## TiPt4Te6Se4 in P3m1, #156, +1.2% biaxial strain in the (0001) plane
rev-vdW-DF2 results
out-of-plane strain ε⊥ for the (0001) orientation: -1.566 %

## SnSiO4 in P2, #3, +1.5% uniaxial strain along [010]
rigid-ion Morse (force field) results
average volume per atom: 16.3 A^3/atom

## LaLuAl2O6 in P4/mmm, #123
LAK results
remark: doubtful: it includes the strain energy of another functional's geometry
formation enthalpy: -3.54 eV/atom

## D022 titanium trialuminide in I4/mmm, #139, -2.4% uniaxial strain along [110], other dimensions held
LDA results
remark: without LO-TO splitting
maximum zone-center phonon frequency (no LO-TO splitting): 395 cm⁻¹

## Cu3TaTe4 in P-43m
PBE results
remark: without LO-TO splitting
maximum zone-center phonon frequency (no LO-TO splitting): 217 cm⁻¹

## Sr2InNbN4 in C2/m
PET-MAD-S 1.6+D3(BJ) (machine-learned potential) results
softest optical mode frequency at q = 0 (negative if unstable): -220.6 cm⁻¹

## Fe5Ni3 in C222
EAM (force field) results
remark: doubtful: it relaxed to a cell whose proportions differ from the given one's by over 8%; without LO-TO splitting
maximum zone-center phonon frequency (no LO-TO splitting): 460 cm⁻¹

## HfVTe4, two-dimensional structure
PBE results
electron spin polarization in an energy window around EF: 56.47 %
max. atomic spin moment ms: 1.431 μ_B

## CuC2N2S2 in P-1, #2
PBE+D3(BJ) results
average volume per atom: 16.7 A^3/atom
expt.: volume 17.25 Å³/atom (300 K, diffraction)

## Fe4C in P-43m, #215
PET-OMat-S (machine-learned potential) results
average volume per atom: 11.1 A^3/atom

## Gd3Mn6Co5B4 in P6/mmm
PBE+U results
magnetic moment per atom: 0.39 Bohr magnetons per atom

## scheelite-type yttrium chromate(V), +2% biaxial strain in the (001) plane, other dimensions held
PBE results
calculated energy gap: 0.00 eV

## Ca2TiMnO6 in P4/mmm, #123, on the lattice of Sr2TiMnO6
LDA results
max. atomic spin moment ms: 2.527 μ_B

## Mg2BeZnTe4 in R3m
MACE-MPA-0 (machine-learned potential) results
formation enthalpy: -0.62 eV/atom

## β-cristobalite SiO2 in I-42d, +0.5% biaxial strain in the (001) plane
GW (G0W0@PBE) results
calculated energy gap: 8.82 eV
expt.: unstrained SiO2 (amorphous): band gap 8.8 eV (photoconductivity threshold taken as the gap)

## InVP2I2 in P-6m2, #187, +0.5% biaxial strain in the (0001) plane
PBE+D3(BJ) results
out-of-plane strain ε⊥ for the (0001) orientation: -0.119 %